DFT results

Q: What does PBE give for C15 ZrW2?
A: The D(E) averaged from about 0.2 eV below to about 0.2 eV above E_F is 0.467 states/eV per atom.

Q: What does PBEsol give for La2CoVO6 (space group P4/mmm)?
A: The D(E) averaged from about 0.2 eV below to about 0.2 eV above E_F is 0.374 states/eV per atom, the spin polarization near the Fermi level is 59.89 % and the maximum site-projected spin moment is 0.866 μB.

Task: estimate the PBEsol result for Si7C (space group P-43m, No. 215) (uniaxial strain ε = +3% along [001]).
Answer: D(E) averaged from about 0.2 eV below to about 0.2 eV above E_F 0.066 states/eV per atom

Task: estimate the PBEsol result for ZrTi2Nb2N5 (space group R3m, No. 160) (uniaxial strain ∥ [0001]: -3.6%, transverse dimensions constant) (remark: doubtful: the k-mesh, or the interpolation on it, may be too coarse).
Answer: D(E) averaged from about 0.2 eV below to about 0.2 eV above E_F 0.402 states/eV per atom

Task: estimate the PBE result for BiNbSe4 (space group P-6m2, No. 187) (-3.6% biaxial strain parallel to (0001), zero out-of-plane strain).
Answer: D(E) averaged from about 0.2 eV below to about 0.2 eV above E_F 0.844 states/eV per atom

Task: estimate the PBEsol result for hcp Zn (space group P6_3/mmc, No. 194) (pressure: 4 GPa).
Answer: D(E) averaged from about 0.2 eV below to about 0.2 eV above E_F 0.175 states/eV per atom, mean Fermi velocity ⟨v_F⟩ 14.65 10⁵ m/s and temperature of fusion (T_fus) 829.9 K
In the lab, Zn (hcp, P63/mmc) at ambient pressure shows a melting point of 419.7 °C.

Q: What does PW91 give for RuFeAl2 (space group P4/mmm, No. 123) (pressure: 6 GPa)?
A: The D(E) averaged from about 0.2 eV below to about 0.2 eV above E_F is 0.907 states/eV per atom, the mean Fermi velocity ⟨v_F⟩ is 3.612 10⁵ m/s, the spin polarization near the Fermi level is -45.47 % and the maximum site-projected spin moment is 0.772 μB.

Task: estimate the PBEsol result for HfTiSi4 (space group Amm2, No. 38) (uniaxial strain ∥ [100]: +2.4%, transverse dimensions constant).
Answer: D(E) averaged from about 0.2 eV below to about 0.2 eV above E_F 0.245 states/eV per atom, E(ε) − E(0) 7.652 meV/atom and applied uniaxial stress (σ > 0 for tension) 6.928 GPa

Task: estimate the optB88-vdW result for Fe4RhCo3 (space group P4/mmm, No. 123).
Answer: D(E) averaged from about 0.2 eV below to about 0.2 eV above E_F 0.849 states/eV per atom, spin polarization near the Fermi level -65.15 % and maximum site-projected spin moment 2.842 μB

Task: estimate the TPSS result for KIn2CP (space group P4mm) (remark: doubtful).
Answer: D(E) averaged from about 0.2 eV below to about 0.2 eV above E_F 0.110 states/eV per atom

Task: estimate the WC result for TiMoC2 (space group P4/mmm).
Answer: D(E) averaged from about 0.2 eV below to about 0.2 eV above E_F 0.406 states/eV per atom and mean Fermi velocity ⟨v_F⟩ 6.260 10⁵ m/s

Q: What does GFN1-xTB (tight binding) give for a two-dimensional crystal of NbWSe4 (biaxially strained in plane by +0.5%)?
A: The D(E) averaged from about 0.2 eV below to about 0.2 eV above E_F is 0.688 states/eV per atom, the E(ε) − E(0) is 0.475 meV/atom and the average in-plane stress (tensile positive) is 0.412 N/m.

Q: What does r2SCAN give for L11 CoPt (space group R-3m, No. 166)?
A: The D(E) averaged from about 0.2 eV below to about 0.2 eV above E_F is 0.867 states/eV per atom, the mean Fermi velocity ⟨v_F⟩ is 4.501 10⁵ m/s, the spin polarization near the Fermi level is -62.24 % and the maximum site-projected spin moment is 2.067 μB.
When CoPt (P4/mmm) is measured, the ordered moment is 1.7 μB (powder, for Co, neutron diffraction).

Q: What does PBE+D3(BJ) give for Ag2I3 (space group R-3c)?
A: The D(E) averaged from about 0.2 eV below to about 0.2 eV above E_F is 1.144 states/eV per atom.

Task: estimate the r2SCAN result for Ti2CN (space group Pmmn, No. 59) (uniaxial strain ε = +0.8% along [010]).
Answer: D(E) averaged from about 0.2 eV below to about 0.2 eV above E_F 0.281 states/eV per atom, E(ε) − E(0) 0.946 meV/atom and applied uniaxial stress (σ > 0 for tension) 4.107 GPa

Q: What does RPBE give for ZrTi3N4 (space group Pm-3m, No. 221) (uniaxial strain ε = -2% along [001])?
A: The D(E) averaged from about 0.2 eV below to about 0.2 eV above E_F is 0.439 states/eV per atom, the E(ε) − E(0) is 5.607 meV/atom and the applied uniaxial stress (σ > 0 for tension) is -9.491 GPa.

Task: estimate the PBEsol result for CoNiB2 (space group Amm2) (+1.5% biaxial strain in the (001) plane).
Answer: D(E) averaged from about 0.2 eV below to about 0.2 eV above E_F 0.524 states/eV per atom, mean Fermi velocity ⟨v_F⟩ 3.274 10⁵ m/s and E(ε) − E(0) 4.880 meV/atom

Task: estimate the PBE result for Hf3ZrN2 (space group Amm2, No. 38) (-2% (001) biaxial strain).
Answer: D(E) averaged from about 0.2 eV below to about 0.2 eV above E_F 0.435 states/eV per atom and half-trace of the in-plane stress tensor (compression negative) -8.973 GPa

Q: What does r2SCAN+rVV10 give for TaNbS2Te2 (space group P-6m2, No. 187) (+1.5% (0001) biaxial strain)?
A: The D(E) averaged from about 0.2 eV below to about 0.2 eV above E_F is 0.802 states/eV per atom.

Task: estimate the rVV10 result for Zr3Ag4Ge2 (space group P-62m, No. 189) (-2% (0001) biaxial strain).
Answer: D(E) averaged from about 0.2 eV below to about 0.2 eV above E_F 0.418 states/eV per atom

Q: What does LDA give for cubic perovskite CaVO3 (pressure: 9 GPa)?
A: The D(E) averaged from about 0.2 eV below to about 0.2 eV above E_F is 0.269 states/eV per atom.

Q: What does PBE give for Zr3Ta3Ga4 (space group Amm2) (+1.6% biaxial strain in the (001) plane)?
A: The D(E) averaged from about 0.2 eV below to about 0.2 eV above E_F is 0.769 states/eV per atom, the E(ε) − E(0) is 7.622 meV/atom and the half-trace of the in-plane stress tensor (compression negative) is 4.122 GPa.

Task: estimate the r2SCAN+rVV10 result for Hg2BiCl (space group R3m, No. 160).
Answer: D(E) averaged from about 0.2 eV below to about 0.2 eV above E_F 0.184 states/eV per atom

Q: What does WC give for SnSi7 (space group P3m1, No. 156)?
A: The D(E) averaged from about 0.2 eV below to about 0.2 eV above E_F is 0.074 states/eV per atom.

Q: What does PBE give for Ni2PAsSe6 (space group Cm, No. 8)?
A: The D(E) averaged from about 0.2 eV below to about 0.2 eV above E_F is 0.715 states/eV per atom.

Task: estimate the PBEsol result for B2 AuMg (space group Pm-3m, No. 221).
Answer: D(E) averaged from about 0.2 eV below to about 0.2 eV above E_F 0.271 states/eV per atom and temperature of fusion (T_fus) 1357 K
Measurements on it find a melting point of 1150 °C (thermal analysis).

Q: What does WC give for WGePt (space group I4mm, No. 107)?
A: The D(E) averaged from about 0.2 eV below to about 0.2 eV above E_F is 0.583 states/eV per atom and the mean Fermi velocity ⟨v_F⟩ is 4.131 10⁵ m/s.

Task: estimate the LAK result for ScTaInC (space group P6_3mc, No. 186).
Answer: D(E) averaged from about 0.2 eV below to about 0.2 eV above E_F 0.230 states/eV per atom

Task: estimate the RPBE result for LaAgCoGe2 (space group I-4m2).
Answer: D(E) averaged from about 0.2 eV below to about 0.2 eV above E_F 0.682 states/eV per atom, spin polarization near the Fermi level -44.91 % and maximum site-projected spin moment 1.247 μB

Q: What does rev-vdW-DF2 give for PbTiTe3 (space group R3m)?
A: The D(E) averaged from about 0.2 eV below to about 0.2 eV above E_F is 0.569 states/eV per atom.

Task: estimate the LDA result for SbVAs2Cl2 (space group P3m1, No. 156).
Answer: D(E) averaged from about 0.2 eV below to about 0.2 eV above E_F 0.563 states/eV per atom, spin polarization near the Fermi level -21.25 % and maximum site-projected spin moment 0.537 μB

Task: estimate the vdW-DF2 result for fluorite-type CoSi2 (space group Fm-3m, No. 225) (-0.8% (001) biaxial strain).
Answer: D(E) averaged from about 0.2 eV below to about 0.2 eV above E_F 0.394 states/eV per atom, mean Fermi velocity ⟨v_F⟩ 6.779 10⁵ m/s, E(ε) − E(0) 0.658 meV/atom and half-trace of the in-plane stress tensor (compression negative) -1.124 GPa